Computed values

ε-FeSi (P213)
functional: HSE06 hybrid DFT
K_0: 150 GPa
measured: bulk modulus = 160 GPa (B20, powder, neutron diffraction)

La-V-Al compound LaV₂Al₂₀ (Fd3̄m)
functional: r2SCAN+D4
length of lattice vector a: 14.437 Å
measured: a = 14.622 Å (diffraction)

TlSe-type TlS, on the r2SCAN+rVV10 structure
functional: G0W0@r2SCAN, plus r2SCAN's shift by spin-orbit coupling
calculated bandgap: 1.32 eV
measured: band gap = 0.96 eV (single crystal, thermal gap from intrinsic conductivity normal to the cleavage plane)

Ti₂GaN MAX phase
functional: DFT (PBEsol)
orientation-averaged shear modulus G: 118 GPa
isotropic modulus of elasticity E: 287 GPa
isotropic transverse contraction ratio: 0.221
C11: 323 GPa
C12: 87.2 GPa
C13: 106 GPa